{"formula": "HfZr2N3", "sg": "Immm", "xc": "r2SCAN", "E_form [eV/atom]": -1.93}
{"formula": "Ti8CN7", "sg": "Cmmm", "case": "+2% biaxial strain in the (001) plane", "xc": "r2SCAN", "cell parameter a [Å]": 6.130, "lattice parameter b [Å]": 12.27, "lattice constant c [Å]": 4.215, "density [g/cm³]": 5.165, "average distance from each atom to its closest neighbor [Å]": 2.108, "minimum first-shell distance around C [Å]": 2.107}
{"formula": "AlB7N8", "sg": "Cm", "case": "at 4 GPa", "xc": "HSE06@PBE", "calculated electronic band gap [eV]": 3.08}
{"formula": "In4GaAlN6", "sg": "Cm", "case": "-2.4% [100] uniaxial strain", "xc": "GFN1-xTB (tight binding)", "strain energy [meV atom⁻¹]": 2.750, "uniaxial stress (tension positive) [GPa]": -2.345}
{"formula": "Pb2ZrTiO6", "sg": "Pmm2", "xc": "PBEsol", "E_form [eV/atom]": -2.47}
{"formula": "HfNbTi2Si4", "sg": "Pmmm", "case": "at 2.5 GPa", "xc": "PET-OMAD-S (machine-learned potential)", "V/N [A^3/atom]": 15.0}
{"formula": "Cs2PbCuBr6", "sg": "Fm-3m", "xc": "PET-OMat-S (machine-learned potential)", "E_form [eV/atom]": -1.23}
{"formula": "YScInN3", "sg": "I4mm", "xc": "PBEsol", "V/N [A^3/atom]": 12.9}
{"formula": "Cr9Cu3O16", "sg": "C2", "xc": "r2SCAN", "largest local magnetic moment (spin contribution) [μ_B]": 3.040}
{"formula": "Bi2S", "sg": "P-3m1", "xc": "vdW-DF-cx", "E_form [eV/atom]": -0.25}
{"formula": "LiCu7O4", "sg": "C2/m", "xc": "MACE-MPA-0 (machine-learned potential)", "lowest Γ-point phonon frequency excluding acoustic modes (imaginary reported as negative) [cm-1]": 47.89}
{"formula": "Ta7NbC2N2", "sg": "Pm", "xc": "r2SCAN", "minimum first-shell distance around C [Å]": 2.180, "largest C–ligand distance in the first coordination shell [Å]": 2.186}
{"formula": "Mn2Sb", "sg": "P4/nmm", "case": "FM", "xc": "PBE", "remark": "doubtful: it includes the strain energy of another functional's geometry", "E_form [eV/atom]": 0.13, "expt.": "Mn2Sb (P4/nmm): formation enthalpy -27 kJ/mol (give or take 0.015, at 298 K, by direct synthesis calorimetry)"}
{"formula": "In2PSb", "sg": "P-4m2", "xc": "r2SCAN", "remark": "doubtful: so small a gap may close between the k-points", "calculated electronic band gap [eV]": 0.07}
{"formula": "Ba3HfTi2O9", "sg": "Amm2", "xc": "MACE-MPA-0 (machine-learned potential)", "E_form [eV/atom]": -3.32}
{"formula": "Sb2Te3", "sg": "C2/m", "xc": "r²SCAN+D3(BJ)", "V/N [A^3/atom]": 33.1, "expt.": "Sb2Te3 (R-3m): volume 31.97 Å³/atom (302 K, diffraction)"}
{"formula": "NaMgGaO3", "sg": "C2/c", "xc": "PBE", "E_form [eV/atom]": -1.81}
{"formula": "Co3Ni3GeSi2", "sg": "Pm", "xc": "PBEsol", "E_form [eV/atom]": -0.40}
{"formula": "Mg4Ga2O7", "sg": "P63/mmc", "xc": "PBEsol", "density [g/cm³]": 3.961, "average distance from each atom to its closest neighbor [Å]": 1.959, "cell parameter a [Å]": 3.231, "lattice constant c [Å]": 32.33, "average Mg-site bond length (4 nearest neighbors) [Å]": 1.965}
{"formula": "ZrWS4", "sg": "P2/m", "xc": "HSE06", "calculated electronic band gap [eV]": 0.00}
{"formula": "TiMnCo", "sg": "Imma", "xc": "SevenNet-0 (machine-learned potential)", "E_form [eV/atom]": -0.32}
{"formula": "Al3As2Sb", "sg": "Imm2", "xc": "PBE", "V/N [A^3/atom]": 25.6}
{"formula": "WMo3S8", "sg": "P-6m2", "xc": "PBE+D3(BJ)", "V/N [A^3/atom]": 17.3}
{"formula": "Cs3Sb2Cl9", "sg": "P-3m1", "case": "in the unit cell of Cs3Sb2Br9", "xc": "HSE06@PBE", "calculated smallest direct gap [eV]": 3.448, "expt.": "unstrained Cs3Sb2Cl9 (orthorhombic beta phase, Pnma): optical gap 2.98 eV (UV-vis diffuse reflectance)"}
{"formula": "Hf2SnPtS8", "sg": "P2/m", "xc": "PBE+D3(BJ)", "hole effective mass (harmonic mean over directions) [mₑ]": 0.638, "arithmetic mean of the Voigt and Reuss shear moduli [GPa]": 28.55, "polycrystalline Young's modulus (Hill) [GPa]": 69.66, "VRH Poisson's ratio": 0.220}
{"formula": "PtAg3", "sg": "Pm-3m", "case": "(001) plane strained biaxially by +2.25%", "xc": "r2SCAN", "V/N [A^3/atom]": 16.8}
{"formula": "RuPdSn8", "sg": "I-4c2", "xc": "PBEsol", "E_form [eV/atom]": -0.21}
{"formula": "YSc2AlN4", "sg": "I4/mmm", "xc": "LAK", "remark": "doubtful: it includes the strain energy of another functional's geometry", "E_form [eV/atom]": -1.66}
{"formula": "Sn2S2SeTe", "sg": "P3m1", "case": "(0001) plane strained biaxially by +1%", "xc": "LDA", "DOS within ~0.2 eV of E_F [states/eV per atom]": 0.249, "strain energy [meV atom⁻¹]": 1.559, "direction-averaged in-plane stress σ_ip (positive for tension) [GPa]": 1.025}
{"formula": "α-GaN", "case": "sheared by +3% between the [1-100] and [0001] axes", "xc": "Stillinger-Weber (force field)", "strain energy [meV atom⁻¹]": 3.128, "stress in shear [GPa]": 2.898}
{"formula": "CdSnO2", "sg": "P4/nmm", "case": "at 2 GPa", "xc": "HSEsol", "calculated smallest direct gap [eV]": 1.883}
{"formula": "Fe4Co3Ni", "sg": "I4/mmm", "xc": "LDA (VWN)", "magnetization M [μ_B/atom]": 2.10}